First-principles data

Compound & Space group & Case & Method & Remark & Result & lab value \\
\hline
Al7In24BiN32 & P1, #1 & (-111) slab & DFT (r2SCAN) & - & surface energy 1.41 J/m2 & - \\
Ti3Al & P63/mmc & - & r²SCAN+rVV10 & - & volume 16.4 Å³/atom & volume 16.72 Å³/atom (300 K, diffraction) \\
AlAuNd & Pnma, #62 & - & DFT (r2SCAN) & - & volume 22.2 Å³/atom & - \\
TiFeBiSrO6 & R3, #146 & V(Ti)^0 defect & r²SCAN+U & - & change of the net moment by a vacancy 0.00 μB & - \\
Pt5Co & P4/mmm, #123 & - & DFT (r2SCAN) & - & energy of the cheapest swap of two unlike atoms -0.47 eV & - \\
Zn4Se3S & R3m, #160 & - & DFT (r2SCAN) & - & density 5.02 g/cm³; energy above competing phases 9 meV/atom; cohesive energy 2.93 eV/atom & - \\
Ni6Fe5Ge & Immm, #71 & (011) slab & DFT (r2SCAN) & - & work function 4.51 eV & - \\
MgSbF5 & P21/c, #14 & - & r²SCAN+rVV10 & - & shear modulus 30 GPa; Young's modulus 75 GPa & - \\
CdOHF & Pmn21, #31 & - & HSE06+D3 & - & energy of formation -1.59 eV/atom & - \\
Cu2CdGeTe2S2 & C2 & - & DFT (r2SCAN) & - & bulk modulus 62 GPa & - \\
GeSi7 & P-43m & - & DFT (r2SCAN) & - & binding energy of a hydrogen-like donor 29.2 meV; orbital radius of a hydrogen-like donor 20.5 Å; static permittivity that screens a point charge 12.0 & - \\
In2SnBi & P4mm & (103) surface & RPBE & - & surface energy 0.20 J/m2 & - \\
Cu4SrF12 & C2/m, #12 & - & r²SCAN+U & - & shear modulus 40 GPa; Young's modulus 90 GPa & - \\
Sm10Sb3Te3 & P-62m, #189 & - & r²SCAN+rVV10 & - & elongation of the equilibrium shape 1; flatness of the equilibrium shape 1; share of the equilibrium shape on its main form of face 44 %; mean surface energy of the equilibrium shape 1.07 J/m²; formation energy of a 5 nm particle -0.972 eV per atom; sphericity of the equilibrium shape 0.95 & - \\
Pt3Si4 & C2/m & neutral Pt vacancy & DFT (r2SCAN) & - & change of the net moment by a vacancy 0.00 μB & - \\
MgLiKSe2 & I-4m2, #119 & - & hybrid DFT (HSE06) & - & calculated band gap 3.36 eV & - \\
Ti2WO6 & P21/c & - & r²SCAN+U & - & density 6.38 g/cm³; energy above competing phases 11 meV/atom & - \\
Cd4B6O13 & I-43m, #217 & - & r²SCAN for the defects, against the other code's G0W0 band edges & - & p-type doping limit above G0W0's valence-band top 2.16 eV; n-type doping limit below G0W0's conduction-band bottom -0.24 eV & - \\
defect chalcopyrite Al2CdS4 & - & - & DD-r²SCANH with spin-orbit coupling & - & excess of the least direct gap over the band gap by DD-r2SCANH 0.05 eV & - \\
CuPtZr4 & I422, #97 & V(Cu)^0 defect & DFT (PBEsol) & - & change of the net moment by a vacancy 0.00 μB & - \\
Ba4InI3 & P2/c & - & r²SCAN+rVV10 & - & largest atomic moment 0.11 μB; magnetisation 0.01 T; size of the spin polarisation at Fermi level 42 %; lead of parallel spins over the best other order 6 meV per magnetic atom & - \\
AlBa3O5 & Pnma, #62 & - & DFT (r2SCAN) & - & volume 17.2 Å³/atom & - \\
LiSbS & P4/nmm, #129 & - & r²SCAN+rVV10 & - & volume 22.7 Å³/atom & - \\
SnCaGeO5 & P-1, #2 & (110) slab & DFT (r2SCAN) & - & ionization energy 6.88 eV & - \\
YInP2O8 & I-4m2, #119 & - & r²SCAN+rVV10 & - & bulk modulus 159 GPa & - \\
CdSmCsSe3 & Cmcm, #63 & - & r²SCAN+rVV10 & - & energy of formation -1.61 eV/atom & - \\
Ca8Mg8ZrO32As7F8 & C2, #5 & (110) slab & DFT (r2SCAN) & may be polar & surface energy 1.00 J/m2 & - \\
AgPt16Y15P16 & Fmm2, #42 & - & DFT (r2SCAN) & - & bulk modulus 134 GPa & - \\
Hf7CeO16 & P1, #1 & - & G0W0 with the Bethe-Salpeter equation (from r²SCAN) & - & calculated optical gap by G0W0 and the Bethe-Salpeter equation 4.13 eV; calculated binding energy of the exciton that the optical gap counts 0.80 eV & - \\
Zn2CuNi & P4/mmm, #123 & (102) slab & the study of adsorption in HSE06 (starting from r²SCAN's structures) & - & adsorption energy of O by HSE06 0.63 eV; adsorption energy of N by HSE06 1.03 eV; adsorption energy of N less that of O by HSE06 0.397 eV & - \\
MgCd3S4 & P-43m & Na on Mg's site & the study of a defect (r²SCAN+rVV10, along one configuration coordinate) & - & width of the defect's emission band at half its height, at 300 K 0.37 eV; defect's Huang-Rhys factor 20.3 & - \\
Pd4RbCs7I24 & Fmm2, #42 & - & HSEsol & - & net moment 0.00 μB/atom & - \\